[optB88-vdW] MoSeTe (P3m1), sheet, 4 layers (remark: doubtful: the gap is so narrow that the bands may be crossed or inverted): computed minimum direct energy gap = 0.679 eV
[EAM (force field)] trigonal AlCu₂Ni (P3m1): K_0 = 73 GPa
[SevenNet-0 (machine-learned potential)] orthorhombic SnCd₂O₄: mean atomic volume = 13 Å³/atom; vs experimental value: volume = 12.51 Å³/atom (diffraction)
[HSE03] rhombohedral HfMnO₃ (R3c), neutral Cu interstitial defect, 40-atom cell: computed HOMO-LUMO energy gap ΔE_HL = 1.145 eV, net μ_spin per cell = 1 Bohr magnetons, maximum site-projected spin moment = 4.013 Bohr magnetons